Simulation summary

PET-OMat-S (machine-learned potential) predicts that tetragonal ordered Mn3Sn0.5Ge0.5C (No. 123) has a formation enthalpy of -0.11 eV/atom.

DFT (PBE) gives a two-dimensional crystal of Nb1 Te2 a min. optical phonon freq. at Γ (imag. as negative) of 90.41 cm⁻¹.

DFT (PBE) gives B1 AlN a calculated lowest direct bandgap of 5.404 eV. Experiment gives AlN (F-43m) a smallest direct gap of 5.93 eV (film, spectroscopic ellipsometry).

DFT (r2SCAN) predicts that CoNiTe2 (P-3m1) (remark: without LO-TO splitting) has a highest Γ-point phonon frequency of 204 cm⁻¹.

DFT (PBE) predicts that tetragonal ordered InP0.5Sb0.5 (No. 115) (at p = 3 GPa) has a volume of 29.4 Å³ per atom.

DFT (PBE) gives rhombohedral ordered Sn0.25Si0.75 (No. 160) (cell parameters taken from GeSi3) (remark: without LO-TO splitting) a highest Γ-point phonon frequency of 521 cm⁻¹.

PET-OMat-S (machine-learned potential) predicts that monoclinic ordered W0.75Mo0.25Ge0.25Si1.75 (No. 8) has a volume of 13.9 Å³ per atom.

DFT (r2SCAN) predicts that orthorhombic Co2 In1 Sc1 Zr1 (No. 65) (remark: doubtful: it includes the strain energy of another functional's geometry) has a formation enthalpy of -0.23 eV/atom.

PET-OMat-S (machine-learned potential) predicts that hexagonal Ag1 Au2 In1 (No. 187) (remark: without LO-TO splitting) has a highest Γ-point phonon frequency of 165 cm⁻¹.

DFT (LDA) gives Ti2TaCo3 (P4/mmm) a mass per unit volume of 10.01 g/cm3, a nearest-neighbor distance averaged over all atoms of 2.480 Å, a lattice parameter a of 2.853 Å, a cell parameter along the c axis of 9.238 Å and a Co-site bond distance averaged over the first neighbor shell of 2.686 Å.

DFT (r2SCAN) predicts that orthorhombic O6 Pb2 Sn1 Ti1 (No. 25) has a conduction-band effective mass of 0.62 m_e.

MS2 gives Bi2Te3 (R-3m) (+0.75% biaxial strain in the (0001) plane) (remark: doubtful: the gap is so narrow that the bands may be inverted) a conduction-band effective mass of 0.08 m_e. In the lab, unstrained Bi2Te3 (tetradymite, R-3m) shows an electron mass of 0.58 m_e (density-of-states).

DFT (PBE) predicts that CdZnSe2 (P3m1) has a volume of 26.6 Å³ per atom.

DFT (LDA) predicts that orthorhombic Li1 O8 S2 Y1 (No. 38) has a formation enthalpy of -2.43 eV/atom.

GW (G0W0@PBE) predicts that orthorhombic ordered Sn0.5Si0.5O2 (No. 65) has a calculated Eg of 3.69 eV.

MACE-MPA-0+D3(BJ) (machine-learned potential) predicts that tetragonal Ca1 Hf2 O7 Sr2 (No. 107) has a volume of 14.4 Å³ per atom.